Calculated properties

evGW0@r²SCAN run on H2 La2 S1 Te1 in P3̄m1, uniaxial [11̄00] strain of +3% finished: computed energy band gap = 3.03 eV
LAK run on Mo1 O2 in Pbcn (remark: doubtful: it includes the strain energy of another functional's geometry) finished: E − E(Pa3̄) = -40.80 meV per atom
PET-MAD-S 1.6 (machine-learned potential) run on Mo2 S3 in P2₁/m finished: atomic volume = 16.7 Å³/atom [experiment: volume 16.48 Å³/atom (diffraction)]
r2SCAN run on Fe1 Ir1 Ni6 in P4/mmm (remark: doubtful) finished: Hill shear modulus = 93.24 GPa, Hill-averaged Young's modulus = 245.6 GPa, C11 = 373.0 GPa, C12 = 121.2 GPa, C13 = 182.4 GPa, C33 = 298.0 GPa